[M06-SX] CsMgI3 (cesium magnesium iodide) (space group P63/mmc), Te_I, 1-in-18 replacement: computed largest energy gap near the Fermi level = 2.521 eV, computed energy gap between occupied and unoccupied states = 1.517 eV, M_tot per cell = 1 μB, maximum spin magnetic moment on a single atom = 0.577 μB [experimental value: undoped CsMgI3 (CsNiCl3 type, P63/mmc): band gap 4.8 eV (approximate value)]
[r2SCAN meta-GGA] NbLaNaKO5 (space group P4/nmm), Ta_Nb, 1-in-4 replacement: computed largest energy gap near the Fermi level = 4.067 eV, computed energy gap between occupied and unoccupied states = 4.067 eV
[HSE06 hybrid DFT] B4PAs2Sb (space group R3m), neutral Sb-on-P antisite, 32-atom cell: computed largest energy gap near the Fermi level = 1.213 eV, computed energy gap between occupied and unoccupied states = 1.213 eV
[HSE06 hybrid DFT] half-Heusler IrNbGe (space group F-43m), Ge_Nb (q = 0), 24-atom supercell (remark: doubtful: the moment doesn't fit the electron count, so bands are partly filled on this k-mesh): computed largest energy gap near the Fermi level = 1.033 eV, computed energy gap between occupied and unoccupied states = 0.000 eV, M_tot per cell = 0.755 μB, maximum spin magnetic moment on a single atom = 0.051 μB
[DD-PBE0] ordered Sc0.2Al0.8N (space group I-4m2), Er_Sc, 1-in-5 replacement (remark: doubtful): computed largest energy gap near the Fermi level = 4.213 eV [experimental value: Sc0.2Al0.8N (wurtzite, P63mc): band gap 5.4 eV (film, optical absorption)]
[HSE06 hybrid DFT] ordered Mg0.2Cd0.2Hg0.6Te (space group Cm), P_Te (next to 3 Cd and 1 Hg), 1-in-15 replacement: computed largest energy gap near the Fermi level = 0.560 eV, computed energy gap between occupied and unoccupied states = 0.000 eV
[HSE06 hybrid DFT] ordered Mg0.5Cd0.25Zn0.25Te (space group I-42m), Sb_Cd, 1-in-4 replacement (remark: doubtful: the k-mesh, or the interpolation on it, may be too coarse): computed largest energy gap near the Fermi level = 0.666 eV
[r2SCAN+rVV10+SOC] CdPbSe2 (space group R3m), V_Cd (q = 0), 28-atom supercell: computed largest energy gap near the Fermi level = 1.400 eV, computed energy gap between occupied and unoccupied states = 0.000 eV